First-principles data

* YCuO3 (Pbcm): r2SCAN+U bulk modulus 145 GPa
* spinel CdGa2O4: DD-RSH-CAM with spin-orbit coupling theoretical E_g 4.6 eV [observed: band gap = 3.5 eV (powder, diffuse reflectance)]
* Ti9O2N8(001) (C2/m): r²SCAN electron work function 3.4 eV
* Cs2Ir2PtGe3 (Cmcm): r²SCAN bulk modulus 34 GPa
* CdI2-type TiTe2: r2SCAN+rVV10 formation energy -0.8 eV per atom [observed: formation enthalpy = -50.9 kcal/mol, or -0.736 eV/atom]
* Ba3Si2O7 (P63/mmc): r²SCAN formation energy -3.2 eV per atom
* Cu3HfTa3O12 (R-3): r²SCAN formation energy -2.2 eV per atom
* Sm2Ni2I (P6_3/mmc): r²SCAN (remark: 4f moments left out; the magnetic order is undecided) net magnetic moment μ 0.0 μ_B/atom
* Hf2B2O7 (Pnma): HSE06, of the electrons alone, at long wavelengths real part of the refractive index 1.930, optical anisotropy Δn 0.039
* NaTl2SbTe3 (P2_13): r2SCAN+rVV10 bulk modulus 19 GPa
* NaGd2Os5Si5 (P4/nmm): r²SCAN (remark: the magnetic order is undecided) net magnetic moment μ 0.3 μ_B/atom
* MnWSb7(BF4)7F36 (Cmm2): r2SCAN+rVV10 theoretical E_g 0.9 eV